formula & symmetry & system & theory & remark & mean atomic volume [Å3/atom] & experiment \\
\hline
Ag3In & I4/mmm & +1.6% uniaxial strain along [001] & PET-OMAD-S (machine-learned potential) & - & 17.8 & unstrained Ag3In (Pm-3m): volume 17.79 Å³/atom (diffraction) \\
URuGa5 & P4/mmm & - & MACE-MPA-0 (machine-learned potential) & not the ground state & 18.5 & - \\